How well do first-principles methods describe RbIO2F2 (Pca21)?

Formation energy: expt.: -875.3 kJ/mol, or -1.512 eV/atom (formation enthalpy, 298 K, solution calorimetry) | calculated: r²SCAN -1.59 eV/atom; SevenNet-0 (machine-learned potential) -1.533 eV/atom; HSE06 -1.449 eV/atom; PBEsol -1.565 eV/atom; r2SCAN+rVV10 -1.596 eV/atom